At the r2SCAN level, BeRbSb (P6$_3$/mmc, #194) shows a bulk modulus of 32 GPa.

At the LDA level, Ge$_6$SSe$_2$Te$_3$ (C2/m, #12) (remark: doubtful: the gap is so narrow that the bands may be inverted) shows a mean electron effective mass of 0.09 m_e.

According to HSE06, PtIr3Al4 (Im-3m) has a lowest optical phonon at the zone centre (negative if imaginary) of 89.21 cm⁻¹.

According to PET-OMat-S (machine-learned potential), ordered Cu$_2$NiSi$_{0.5}$Ge$_{0.5}$O$_5$ (Cm, #8) (+1.5% uniaxial strain along [001]) has a volume of 11.9 Å³/atom.

At the PBEsol level, CsPCl6 (F-43m) shows a Poisson's ratio (Hill average) of 0.341, a longitudinal speed of sound in a polycrystal of 1.837 km/s, a transverse speed of sound in a polycrystal of 0.903 km/s and an elastic Debye temperature of 94.47 K.

According to PET-MAD-S 1.6 (machine-learned potential), GaAuMg$_2$Se$_4$ (I$\bar{4}$2m, #121) has a lowest optical phonon at the zone centre (negative if imaginary) of -34.92 cm⁻¹.

According to HSE06, BaSbO$_3$ (C2/m, #12) (+1.5% uniaxial strain along [001]) has a lattice constant a of 10.38 Å, a lattice constant b of 5.946 Å, a lattice constant c of 6.091 Å, a density of 6.692 g/cm³, a mean distance to the nearest neighbour of 2.189 Å and a shortest distance from Sb to its first shell of neighbours of 2.004 Å.

According to DD-PBE0, double perovskite NiMoBa$_2$O$_6$ (remark: not the ground state) has a net magnetic moment of 0.20 μB/atom.

According to PBEsol, Co$_8$Ta (I4/mmm, #139) (spins ferromagnetic) has a formation energy of -0.04 eV/atom.

According to MACE-MPA-0 (machine-learned potential), SnCdMg$_4$S$_6$ (P2/m, #10) has a volume of 19.6 Å³/atom.

At the PET-OMat-S (machine-learned potential) level, Sn$_2$Te$_3$ (P1, #1) shows a volume of 34.2 Å³/atom.

When unstrained CdGeP2 (chalcopyrite, I-42d) is measured, the band gap is 1.8 eV (298 K). At the HSE06 level, chalcopyrite CdGeP$_2$ (+1.6% biaxial strain in the (110) plane) shows a theoretical band gap of 1.58 eV.

At the r2SCAN level, Rh$_2$CoFe$_5$ (I4/mmm, #139) (-2.25% biaxial strain in the (001) plane, other dimensions held) shows a net magnetic moment of 2.31 μB/atom.

At the LDA level, FeTi2Ga2 (P4/mbm) (+3% biaxial strain in the (001) plane) shows a density of states within about 0.2 eV of the Fermi level of 0.663 states/eV per atom, a spin polarisation near the Fermi level of 4.42 % and a largest spin moment on one atom of 1.522 μB.

At the r2SCAN level, Nb$_3$SnPb$_2$O$_9$ (Cmmm, #65) (+1.12% shear strain between [100] and [001]) shows a mean distance to the nearest neighbour of 2.189 Å, a shortest distance from Sn to its first shell of neighbours of 2.845 Å and a longest distance from Sn to its first shell of neighbours of 2.878 Å.

When MgSiN2 (Pna21) is measured, the smallest direct gap is 6.35 eV (film, optical transmittance). At the PBEsol level, orthorhombic MgSiN2 (Pna21) shows a theoretical smallest direct gap of 4.484 eV.

According to TASK, GaPd$_2$Ba (R$\bar{3}$m, #166) (-1.5% biaxial strain in the (0001) plane, other dimensions held) has a density of states within about 0.2 eV of the Fermi level of 0.417 states/eV per atom and a mean Fermi velocity of 5.856 10⁵ m/s.

According to LDA, Pt$_5$Cr (P4/mmm, #123) (-1% biaxial strain in the (001) plane) has a net magnetic moment of 0.00 μB/atom.

According to MACE-MPA-0 (machine-learned potential), W$_2$TaZrC$_4$ (C2/m, #12) (at 4.5 GPa) has a volume of 11.1 Å³/atom.

At the PBEsol level, CeCoSi (P4/nmm) shows a volume of 17.4 Å³/atom.

Experimentally, CO2 (dry ice, Pa-3) has a density of 1560 kg/m³. According to r2SCAN+D3(BJ), CO$_2$ (Pnma, #62) has a lattice constant c of 3.650 Å, a density of 1.738 g/cm³ and a mean distance to the nearest neighbour of 1.160 Å.

According to rVV10, F (R$\bar{3}$m, #166) (at 6 GPa) (remark: doubtful: two programs disagree under rVV10) has a volume of 10.9 Å³/atom.

At the r2SCAN level, Ni$_7$V (P$\bar{6}$m2, #187) shows an elastic constant C33 of 417.9 GPa, an elastic constant C44 of 66.16 GPa, a Poisson's ratio (Hill average) of 0.335, a longitudinal speed of sound in a polycrystal of 6.235 km/s, a transverse speed of sound in a polycrystal of 3.103 km/s and an elastic Debye temperature of 471.6 K.

According to r2SCAN, Ga$_3$Zn$_3$Cd$_2$ (R32, #155) has a volume of 17.9 Å³/atom.

At the LDA level, ordered Ca$_2$Sn$_{0.5}$Ge$_{0.5}$Te$_3$ (C2/m, #12) (remark: doubtful) shows a mean electron effective mass of 0.11 m_e.

According to HSE06, BaCaMnO4 (I4mm) (+1.5% uniaxial strain along [001], other dimensions held) (remark: doubtful) has a mean electron effective mass of 0.44 m_e.

At the TASK level, half-Heusler PtTiGe (F$\bar{4}$3m, #216) (-0.75% uniaxial strain along [110]) shows a hole mass (harmonic mean over directions) of 0.591 m_e.

As measured, unstrained WO3 (P21/c) has a density of 7.16 g/cm³. As measured, unstrained WO3 (P6/mmm) has a = 7.298, c = 3.899 Å (powder, diffraction). At the HSE06 level, hexagonal WO$_3$ (P6/mmm, #191) (+1% biaxial strain in the (11-20) plane) shows a lattice constant a of 7.419 Å, a lattice constant c of 3.828 Å, a density of 6.371 g/cm³, a mean distance to the nearest neighbour of 1.904 Å, a shortest distance from W to its first shell of neighbours of 1.893 Å and a longest distance from W to its first shell of neighbours of 1.914 Å.

According to r2SCAN, Pt$_3$Ru (P4/nmm, #129) (at 5 GPa) has a lattice constant a of 2.723 Å, a lattice constant c of 15.79 Å, a density of 19.47 g/cm³, a mean distance to the nearest neighbour of 2.690 Å, a shortest distance from Ru to its first shell of neighbours of 2.593 Å and a longest distance from Ru to its first shell of neighbours of 2.747 Å.

At the r2SCAN level, SrRhHgGa2 (P4/mmm) shows a volume of 23.9 Å³/atom.

At the EAM (force field) level, NiPtCo$_5$Fe$_5$ (Imm2, #44) (-0.5% biaxial strain in the (001) plane) shows a volume of 11.3 Å³/atom.

According to SevenNet-l3i5+D3(BJ) (machine-learned potential), C$_3$H$_{20}$N$_4$S$_{10}$ (Fmm2, #42) has a volume of 12.8 Å³/atom.